Computed values

formula	symmetry	theory	remark	result	lab value
CsCl-type CoSi	-	r2SCAN+rVV10	-	largest atomic moment 0.96 μB; magnetisation 0.51 T; size of the spin polarisation at Fermi level 45 %; lead of parallel spins over the best other order 60.3 meV per magnetic atom	-
RhVS3	P2_1/m	r2SCAN+rVV10	-	largest atomic moment 1.40 μB; lead of parallel spins over the best other order -36 meV per magnetic atom	-
FeCo8Ir3B4	Pm	DFT-r2SCAN	-	largest atomic moment 2.92 μB; magnetisation 1.14 T; size of the spin polarisation at Fermi level 48 %; lead of parallel spins over the best other order 26 meV per magnetic atom	-
Y2RuO5	C2/m	DFT-r2SCAN	the magnetic order is undecided	largest atomic moment 1.17 μB; magnetisation 0.00 T; lead of parallel spins over the best other order -1 meV per magnetic atom	-
KFe2Se3	Cmcm	r2SCAN+rVV10	-	largest atomic moment 3.17 μB; magnetisation 0.00 T; lead of parallel spins over the best other order -485 meV per magnetic atom	ordered moment = 2.1 μB (for Fe, give or take 0.1, at 5 K, by neutron diffraction, on a polycrystal)
LiCuMgCrO4	P2/m	r2SCAN+U	-	largest atomic moment 2.43 μB; magnetisation 0.00 T; lead of parallel spins over the best other order -29 meV per magnetic atom	-
Mn2Al3	I4/mmm	r2SCAN+rVV10	-	largest atomic moment 3.05 μB; magnetisation 0.00 T; size of the spin polarisation at Fermi level 0.00 %; lead of parallel spins over the best other order -26 meV per magnetic atom	-
Al2Ti3O5	P2_1/m	r2SCAN+U	-	largest atomic moment 0.83 μB; magnetisation 0.00 T	-
NbMoO2	Pmn2_1	DFT-r2SCAN	the magnetic order is undecided	largest atomic moment 0.44 μB; magnetisation 0.17 T; size of the spin polarisation at Fermi level 22 %; lead of parallel spins over the best other order -1 meV per magnetic atom	-
Mg3VO4	P2/c	r2SCAN+U	-	largest atomic moment 2.20 μB; magnetisation 0.00 T; lead of parallel spins over the best other order -144 meV per magnetic atom	-
CoWO3(CO3)	Pc	r2SCAN+U+rVV10	-	largest atomic moment 2.61 μB; magnetisation 0.00 T; lead of parallel spins over the best other order -3 meV per magnetic atom	-
Mn3PdF8	R-3	DFT-HSE06	-	largest atomic moment 4.30 μB; magnetisation 1.03 T; lead of parallel spins over the best other order -30 meV per magnetic atom	-
MnSi	P2_1/c	DFT-r2SCAN	the magnetic order is undecided	largest atomic moment 2.07 μB; magnetisation 0.96 T; size of the spin polarisation at Fermi level 72 %; lead of parallel spins over the best other order 1 meV per magnetic atom	MnSi (B20, P213): ordered moment = 0.4 μB (for Mn, approximate, low-temperature helical phase), saturation magnetisation = 0.205 T (bulk)
TiCrGe	P-62m	DFT-PBEsol	-	largest atomic moment 1.19 μB; magnetisation 0.31 T; size of the spin polarisation at Fermi level 72 %; lead of parallel spins over the best other order 29 meV per magnetic atom	-
ScCo2BeB2	P6/mmm	DFT-r2SCAN	-	largest atomic moment 0.53 μB; magnetisation 0.00 T; size of the spin polarisation at Fermi level 0.00 %; lead of parallel spins over the best other order -7 meV per magnetic atom	-
ThTi6N2	P2_12_12	DFT-r2SCAN	the magnetic order is undecided	largest atomic moment 0.39 μB; magnetisation 0.00 T; size of the spin polarisation at Fermi level 0.00 %; lead of parallel spins over the best other order -2 meV per magnetic atom	-
LaTiAs2	P-3m1	r2SCAN+rVV10	-	largest atomic moment 0.45 μB; magnetisation 0.00 T; size of the spin polarisation at Fermi level 0.00 %; lead of parallel spins over the best other order -9 meV per magnetic atom	-
Fe2Ga2VO8	P2_1/m	r2SCAN+U	-	largest atomic moment 3.96 μB; magnetisation 0.00 T; lead of parallel spins over the best other order -87 meV per magnetic atom	-
FeV(BO3)2	P21/c	r2SCAN+U	-	largest atomic moment 4.05 μB; magnetisation 0.00 T; lead of parallel spins over the best other order -51 meV per magnetic atom	-
V2CrB6	P6/mmm	DFT-r2SCAN	the magnetic order is undecided	largest atomic moment 2.24 μB; magnetisation 0.40 T; size of the spin polarisation at Fermi level 1 %; lead of parallel spins over the best other order -2 meV per magnetic atom	-
Sr3LaMo3O12	P-1	r2SCAN+U	-	largest atomic moment 1.55 μB; magnetisation 0.00 T; lead of parallel spins over the best other order -27 meV per magnetic atom	-
ZnFeAl2Te6	P2	r2SCAN+rVV10	-	largest atomic moment 3.33 μB; size of the spin polarisation at Fermi level 9 %; lead of parallel spins over the best other order -101 meV per magnetic atom	-
Sc2Ge	I4/mmm	DFT-r2SCAN	-	largest atomic moment 0.21 μB; magnetisation 0.11 T; size of the spin polarisation at Fermi level 44 %; lead of parallel spins over the best other order 5.3 meV per magnetic atom	-
NbMn6Al6Si8	C2	DFT-r2SCAN	-	largest atomic moment 1.89 μB; magnetisation 0.00 T; size of the spin polarisation at Fermi level 0.00 %	-
LaMgNiN3	P2_1/m	DFT-r2SCAN	-	largest atomic moment 1.01 μB; magnetisation 0.00 T; lead of parallel spins over the best other order -84 meV per magnetic atom	-
CuBeO2	Pna2_1	r2SCAN+U	-	largest atomic moment 0.69 μB; magnetisation 0.33 T; lead of parallel spins over the best other order 5 meV per magnetic atom	-
Mn3Cu3GaGe	Amm2	DFT-r2SCAN	-	largest atomic moment 3.64 μB; magnetisation 0.00 T; size of the spin polarisation at Fermi level 0.00 %; lead of parallel spins over the best other order -66 meV per magnetic atom	-
ZnNiRuO4	Imma	r2SCAN+U	-	largest atomic moment 1.64 μB; magnetisation 0.00 T; lead of parallel spins over the best other order -50 meV per magnetic atom	-
1T-FeTe2	-	r2SCAN+rVV10	-	largest atomic moment 2.71 μB; magnetisation 0.00 T; size of the spin polarisation at Fermi level 0.00 %; lead of parallel spins over the best other order -80 meV per magnetic atom	-
MnCrBO4	Pnma	DFT-HSE06	-	largest atomic moment 4.17 μB; magnetisation 0.00 T; lead of parallel spins over the best other order -53 meV per magnetic atom	-
CrMoN2	P-1	DFT-r2SCAN	-	largest atomic moment 2.16 μB; magnetisation 0.00 T; lead of parallel spins over the best other order -290 meV per magnetic atom	-
Ti2CuSn	P4/nmm	DFT-r2SCAN	-	largest atomic moment 0.52 μB; magnetisation 0.00 T; size of the spin polarisation at Fermi level 0.00 %; lead of parallel spins over the best other order -7 meV per magnetic atom	-